When zinc-blende GaP (space group F-43m) (start: r²SCAN) is calculated with G0W0@r2SCAN, the G0W0-corrected r2SCAN minimum direct band gap is 3.12 eV and the ΔEg (direct minus fundamental, G0W0 from r²SCAN) is 0.75 eV. When it is measured, the smallest direct gap is 2.78 eV (E0 end point of the alloy series). When In2Ta2NbS6 (space group P-62m, #189) is calculated with r2SCAN+rVV10, the surface energy weighted by Wulff facet area fractions is 0.45 J/m^2, the surface area fraction of the dominant form on the equilibrium crystal shape is 63 %, the equilibrium morphology flatness is 4.765, the elongation ratio of the Wulff shape is 1 and the formation energy of a 5-nanometer particle is -0.976 eV/atom. When DyPtIn (space group Pnma) is calculated with r²SCAN, the bulk elastic modulus is 111 GPa. We ran r²SCAN on Nb2O2F3 (space group C2/c) and found that its mean atomic volume is 12.9 Å³ per atom. When it is measured, the volume is 12.79 Å³/atom (296 K, diffraction). When La24HfTi11O60 (space group Pm) is calculated with r²SCAN, the mean atomic volume is 15.6 Å³ per atom. We ran r²SCAN on LiSrP (space group P63/mmc, #194) and found that its bulk elastic modulus is 48 GPa. We ran r2SCAN+rVV10 on the (0001) surface of Ca2AsI (space group R-3m) and found that its ionization energy is 4.95 eV. We ran RPBE on the (10-12) surface of Y3Mg2Cd (space group P-3m1) and found that its RPBE adsorption energy of Cl is -2.64 eV. We ran r2SCAN+rVV10 on CuZn2AlS4 (space group I-42m, #121) and found that its formation enthalpy is -0.98 eV/atom. When melilite-type Ca2CoSi2O7(101) surface is calculated with r²SCAN, the surface energy γ is 0.88 J/m^2. We ran r2SCAN+U+rVV10 on MnSnI4 (space group C2/m) and found that its calculated minimum direct band gap is 2.28 eV. When Mg5Nb4O15 (space group P-3c1) is calculated with r²SCAN, the bulk elastic modulus is 171 GPa. We ran r2SCAN+rVV10 on bismuth metasilicate (space group Cmc21, #36) and found that its electron density-of-states effective mass is 1.11 m₀, its valence-band DOS effective mass is 2.33 m₀, its minimum interband spacing to the next-higher band over near-edge electron states is 0.96 eV, its minimum directional electron effective mass is 0.39 m₀, its maximum directional electron effective mass is 6.50 m₀ and its energy separation between the CBM and the opposite-spin conduction band edge is 0.00 eV. When CsMo3O9 (space group C2/m, #12) is calculated with r²SCAN, the formation enthalpy is -2.17 eV/atom. We ran r²SCAN on ZrFe15P64 (space group C2, #5) and found that its total magnetic moment per atom is 0.00 Bohr magnetons per atom. We ran r2SCAN+rVV10 on PbIBr (space group Pnma) and found that its bulk elastic modulus is 19 GPa. When Ca5Ga2N4 (space group Cmce, #64) is calculated with r²SCAN, the calculated density is 3.43 g cm⁻³, the formation energy ΔEcp relative to the most competing phases is -10 meV per atom, the cohesive energy (E_coh) is 4.14 eV/atom and the electronic DOS g(EF) is 0.22 per eV per atom. When Ca5Ga2N4 (phase not stated) is measured, the density is 3.42 g/cm³ (orthorhombic, X-ray density). When Sc6Se2S(10-4) surface (space group P21/c, #14) is calculated with r²SCAN, the surface energy γ is 0.97 J/m^2. We ran r²SCAN on Lu8Y7TiO18(O2)7(010) surface (space group P1, #1) and found that its surface energy γ is 1.30 J/m^2. We ran HSE06 on ZnInGeSb3 (space group Cm, #8) and found that its calculated band gap is 0.00 eV. We ran r²SCAN on CuScW2O8 (space group C2/c, #15) and found that its bulk elastic modulus is 138 GPa. We ran the study of a defect (r2SCAN+rVV10, against HSE06's band edges) on sodium on the cadmium site (Na_Cd) in CdBe4Te5 (space group I-4m2, #119) and found that its ΔEf of the defect at midgap under optimal growth conditions for its formation is -0.06 eV and its formation energy of the defect on its preferred site (Fermi level at midgap, most favourable chemical potentials) is -0.06 eV. We ran r²SCAN on GdFeNi4(201) surface (space group Cmmm, #65) and found that its workfunction is 3.93 eV. We ran r²SCAN on La3Mn4Sn4 (space group Immm) and found that its calculated density is 6.76 g cm⁻³, its formation energy ΔEcp relative to the most competing phases is -12 meV per atom, its cohesive energy (E_coh) is 3.99 eV/atom and its electronic DOS g(EF) is 0.49 per eV per atom. When ordered Cd0.2Zn0.8Te0.8Se0.2(010) surface (space group Imm2, #44) is calculated with band alignment in G0W0 (on r2SCAN's bands), the G₀W₀ ionisation potential (IP) is 6.25 eV, the E_vac − E_CBM (G_0W_0) is 4.00 eV, the E_CBM − E(H⁺/H₂) at pH 7 (G0W0, vacuum energy scale) is 0.03 eV, the hole driving force for water oxidation (G0W0, pH 7) is 1.00 eV and the limiting overpotential available for splitting neutral water at the most stable facet from one-shot GW is 0.03 eV. We ran r²SCAN on A15-type V3Ge(321) surface and found that its surface energy γ is 2.38 J/m^2. When CaHgPb (space group P63/mmc, #194) is calculated with r2SCAN+rVV10, the calculated band gap is 0.00 eV. When the (001) surface of Mn2RhPb3 (space group Cmmm) (slab: large) is calculated with learned potential, on a structure that it relaxed and DFT didn't, the MLIP adsorption energy of O (MLIP-relaxed structure, no DFT relaxation) is -0.20 eV. We ran r2SCAN+rVV10 on gadolinium tritelluride (space group Cmcm, #63) and found that its formation enthalpy is -1.09 eV/atom. When it is measured, the formation enthalpy is -385.9 kJ/mol (298 K, EMF of concentration cells against a GdTe electrode). When a neutral sulfur-site vacancy (V_S) in Sc2SbS (space group Pnma, #62) is calculated with r²SCAN, the change in total cell magnetization due to one vacancy is 0.00 μ_B. When Ta3Co3C(111) surface (space group Fd-3m, #227) is calculated with r²SCAN, the surface energy γ is 2.55 J/m^2. We ran r2SCAN+rVV10 on tetragonal barium peroxide(001) surface (space group I4/mmm, #139) and found that its surface energy γ is 0.49 J/m^2.